crystal  space group  system  functional  remark  result  expt.
TiRuBr6 (titanium ruthenium bromide)  #162  biaxially strained by +1% in the (0001) plane, cell otherwise fixed  r2SCAN+rVV10  -  strain energy 0.281 meV atom⁻¹; average in-plane stress (tensile positive) 0.305 GPa  -
Ti3GeO  #221  -  HSE06  doubtful  volume 13.8 Å^3/atom  -
baddeleyite-type TiO2  -  +1% uniaxial deformation along [010]  PBEsol  -  volume 9.6 Å^3/atom  unstrained TiO2 (P21/c): volume 8.68 Å³/atom (diffraction)
Sn2Zn3Te2O3  #1  -  PBEsol  -  isotropic aggregate VS 1.727 km s⁻¹; Debye temperature derived from elastic moduli 212.3 K  -
Cr4Zn2CAs  #164  -  PBEsol  -  volume 11.9 Å^3/atom  -
PAt3  #148  -  PBEsol  -  calculated smallest direct gap 1.332 eV  -
V3HfCN3  P4/mmm  on the lattice of Ti3HfCN3  PBEsol  -  total magnetic moment per atom 0.02 μB per atom  -
MgGa2GeO6  #148  -  TASK  -  median energy of optical transitions 12.94 eV  -
LaSn2NbO6  R-3  -  SevenNet-0 (machine-learned potential)  -  volume 15.9 Å^3/atom  -
K5PtAuO2 (potassium platinum gold oxide)  #123  -  sX-LDA  -  calculated band-gap energy 0.73 eV  -
intermetallic LiPtSn  #216  -  HSE06  without LO-TO splitting  highest phonon wavenumber at q = 0 (without LO–TO splitting) 329 cm⁻¹  -
intermetallic Hf3Sn  #221  -  PBEsol+SOC  -  DOS near EF (about ±0.2 eV) 0.988 states/eV per atom  -